formula & space group & case & theory & theoretical electronic band gap [eV] & observed \\
\hline
K2OsO2Br3Cl & Fmm2 & - & RS-DDH & 4.59 & - \\
TiPb2O6 & P-31m & - & r2SCANh & 2.21 & - \\
AgAsCl$_{6}$Rb$_{2}$ & Fm-3m & with the lattice vectors of Rb$_{2}$ScAgCl$_{6}$ & SCAN0 & 2.93 & - \\
GeHf$_{5}$N$_{8}$ & R-3m & - & DD-r2SCANH & 1.86 & - \\
La2GaGe & Fm-3m & - & mBEEF & 0.00 & - \\
AlInNa$_{2}$Se$_{4}$ & I-4 & - & HSE06 & 2.95 & - \\
LaIr & C2/m & - & HSE12 & 0.00 & - \\
Ba$_{2}$O$_{6}$TiZr & Fm-3m & uniaxial [111] strain of -0.75% & HSE06 & 3.84 & unstrained Ba2O6TiZr (alloy, Pm-3m): band gap = 3.3 eV (diffuse reflectance) \\
Ta2W3V4 & P-3m1 & - & HSE06 & 0.00 & - \\
AuGaMn & P6$_{3}$/mmc & - & r2SCAN & 0.00 & - \\
PdAuZn & Cm & -1.5% biaxial strain in the (001) plane & LDA & 0.00 & - \\
Mo$_{5}$Pt$_{3}$ & Cmmm & with the lattice vectors of Nb$_{5}$Pt$_{3}$ & BEEF-vdW & 0.00 & - \\
AsIn$_{4}$NP$_{2}$ & P3m1 & - & SCAN & 0.00 & - \\
AgCaISe & R-3m & - & HSE06+D3 & 2.52 & - \\
Ca$_{2}$SSb$_{2}$Sr$_{2}$ & I4/mmm & - & HSE06 & 1.39 & - \\
KNb$_{2}$O$_{6}$Sr & P4/mmm & - & OFR2 & 0.00 & - \\